How well do first-principles methods describe hexagonal Laves phase TaCr2?

### Lattice constant c
| source | value | notes |
|---|---|---|
| r2SCAN | 7.993 Å | calculated |
| PBEsol | 7.965 Å | calculated |
| PBE | 8.043 Å | calculated |
| measured | 8.07 Å | C14 |
| measured | 8.082 Å | MgZn2 type (C14) |
| measured | 8.05 Å | C14 |
| measured | 8.062 Å | MgZn2 type (C14), high-temperature form |

### Density
| source | value | notes |
|---|---|---|
| r2SCAN | 11.53 g/cm³ | calculated |
| LDA | 12.02 g/cm³ | calculated |
| r2SCAN+rVV10 | 11.62 g/cm³ | calculated |
| PBEsol | 11.72 g/cm³ | calculated |
| PBE | 11.34 g/cm³ | calculated |
| measured | 11.2 g/cm³ | C14 |

### Volume
| source | value | notes |
|---|---|---|
| SevenNet-l3i5 (machine-learned potential) | 13.92 Å³/atom | calculated |
| vdW-DF3-opt1 | 13.5 Å³/atom | calculated |
| LDA | 13.13 Å³/atom | calculated |
| HSE06 | 13.49 Å³/atom | calculated |
| PET-OMAD-S (machine-learned potential) | 13.44 Å³/atom | calculated |
| PBE | 13.88 Å³/atom | calculated |
| PBEsol | 13.46 Å³/atom | calculated |
| r2SCAN+rVV10 | 13.58 Å³/atom | calculated |
| PET-OMat-S (machine-learned potential) | 13.88 Å³/atom | calculated |
| MACE-MPA-0 (machine-learned potential) | 13.95 Å³/atom | calculated |
| r2SCAN | 13.68 Å³/atom | calculated |
| measured | 14.11 Å³/atom | diffraction |